First-principles data

[DFT-PBEsol] InScN2 (space group P4/mmm) (remark: without LO-TO splitting): highest optical phonon frequency at Γ = 507 cm^-1
[DFT-PBEsol] GaNaSSe, 2D slab: N(E) within ~0.2 eV of EF = 1.376 states/eV per atom
[DFT (LDA)] As, sheet, -2% biaxial strain in its plane (remark: doubtful): energy relative to the unstrained structure = 8.810 meV/atom
[DFT-PBEsol] RuWO4 (space group Cmmm), -1.5% (100) biaxial strain: a-axis length = 6.793 angstrom, lattice parameter b = 6.728 angstrom, cell parameter along the c axis = 2.739 angstrom, calculated density = 9.258 g/cm3, mean distance to the closest neighbouring atom = 1.935 angstrom, shortest O nearest-neighbour distance = 1.926 angstrom
[PET-OMat-S+D3(BJ) (machine-learned potential)] In3GaTeSe3 (space group P3m1): V/N = 29.4 A^3/atom
[HSEsol] PtHfSi (space group Pnma): calculated Eg = 0.00 eV
[DFT-r2SCAN] In7AlN8 (space group Pm), +1% biaxial strain in the (001) plane: V/N = 15.1 A^3/atom
[DFT-r2SCAN] zinc-blende SiSn: V/N = 27.2 A^3/atom
[DFT-PBEsol] hessite (Ag2Te): a-axis length = 7.835 angstrom, lattice parameter b = 4.405 angstrom, cell parameter along the c axis = 8.986 angstrom, calculated density = 8.711 g/cm3, mean distance to the closest neighbouring atom = 2.822 angstrom, conventional unit cell angle β = 122.4 degrees; vs observed: a = 8.162, b = 4.467, c = 8.973 Å (monoclinic beta phase, P21/c setting, on the paper's own axes), density = 8.5 g/cm³ (hessite)
[PBE+D3(BJ)] HfO2 (space group P-3m1): mean distance to the closest neighbouring atom = 2.108 angstrom, a-axis length = 3.240 angstrom, cell parameter along the c axis = 4.662 angstrom, avg. NN distance at the O site (3 neighbors) = 2.108 angstrom
[revPBE] AlCuBe4 (space group F-43m): calculated Eg = 0.00 eV
[DFT-HSE06] Mn4O5 (space group Cmcm) (remark: not the ground state): magnetic moment = 2.00 μB/atom
[PBE+U] In16Pt7Eu2 (space group Cmmm): formation energy from the elements = -0.49 eV atom⁻¹
[DFT (LDA)] WMo3S8, 2D slab, isotropic in-plane strain of +3.2%: calculated Eg = 1.20 eV
[PET-MAD-S 1.6 (machine-learned potential)] orthorhombic Cu3LaBa2O7, +2% (001) biaxial strain: V/N = 14.1 A^3/atom
[HSE06@PBE] Zn2InAlO5 (space group P63/mmc), +2% biaxial strain in the (0001) plane, other dimensions held: calculated minimum direct band gap = 3.328 eV
[DFT-r2SCAN] Zr5PbBa4O15 (space group Cmmm): V/N = 14.8 A^3/atom
[DFT-PBE] Mg3Zn5Te8 (space group Pmm2), Pmm2 order with 54% unlike pairs: calculated minimum direct band gap = 1.479 eV
[PBEsol+D3] orthorhombic ZnSiN2 (space group Pna21), +0.5% biaxial strain in the (001) plane: hole effective mass (harmonic mean over directions) = 1.152 m_0, energy relative to the unstrained structure = 0.754 meV/atom, direction-averaged in-plane stress σip (positive for tension) = 2.305 GPa
[DFT-PBE] cubic NbSrO3, under uniaxial strain of -2% in the [001] direction: N(E) within ~0.2 eV of EF = 0.230 states/eV per atom
[DFT-r2SCAN] 3C-SiC (space group F-43m), +1.5% (110) biaxial strain: V/N = 10.6 A^3/atom; vs observed: unstrained SiC (F-43m): volume = 10.35 Å³/atom (diffraction)
[PBE+D3(BJ)] Al2TeSe (space group R3m) (remark: doubtful): cell parameter along the c axis = 24.92 angstrom
[DFT-PBE] Ag2CO3 (space group C2/m), on the lattice of Na2CO3: mean distance to the closest neighbouring atom = 1.677 angstrom, mean first-shell distance at the Ag site = 2.534 angstrom
[r2SCAN+rVV10] AlTi6SiC4 (space group P-6m2) (remark: doubtful: it includes the strain energy of another functional's geometry): formation energy from the elements = -0.95 eV atom⁻¹